Simulation summary

gallium nitride, under uniaxial strain of +1% in the [11-20] direction by PBE → V/N 12 Å³ per atom [observed: unstrained GaN (P63mc): volume 11.52 Å³/atom (diffraction)]
ZrVRe [Imma, #74] by PBEsol → electronic DOS in a window of about ±0.2 eV centered on the Fermi energy 0.597 states/eV per atom
NiPd [P-6m2] by EAM (force field) → lowest zone-centre optic mode frequency (negative when imaginary) 98.70 cm⁻¹
Ga2NAs [P-4m2, #115] by HSE06 → calculated energy gap 0.0 eV
KLaSnRuO6 [F-43m, #216] by PBEsol → V/N 13 Å³ per atom
platinum ditelluride, two-dimensional crystal by r²SCAN → ionization potential (IP) 4.9 eV
V5NbC3N3 [P3m1, #156] by MACE-MPA-0 (machine-learned potential) → lowest zone-centre optic mode frequency (negative when imaginary) 72.27 cm⁻¹
Bi [Im-3m], at 0.5 GPa by SCAN → calculated energy gap 0.0 eV [observed: Bi (phase not stated): band gap 0.8 eV (monolayer, planar honeycomb bonded to SiC(0001), topologically nontrivial gap)]
Y2Pt2BiSb [R3m] by PBE → lowest zone-centre optic mode frequency (negative when imaginary) 61.69 cm⁻¹
Hg2Zn3SeTe4 [Imm2, #44], (001) in-plane biaxial strain of +1.5% by PET-OMat-S (machine-learned potential) → strain energy 2.077 meV atom⁻¹, direction-averaged in-plane stress σip (positive for tension) 0.710 GPa
InGa5Al2Se8 [P3m1, #156], biaxially strained by +3% in the (0001) plane, cell otherwise fixed by PBE+D3(BJ) → electron effective mass 0.10 m0
TaWCo6 [P4/mmm, #123], (001) in-plane biaxial strain of -2.4% by SevenNet-0 (machine-learned potential) → strain energy 11.43 meV atom⁻¹, direction-averaged in-plane stress σip (positive for tension) -6.975 GPa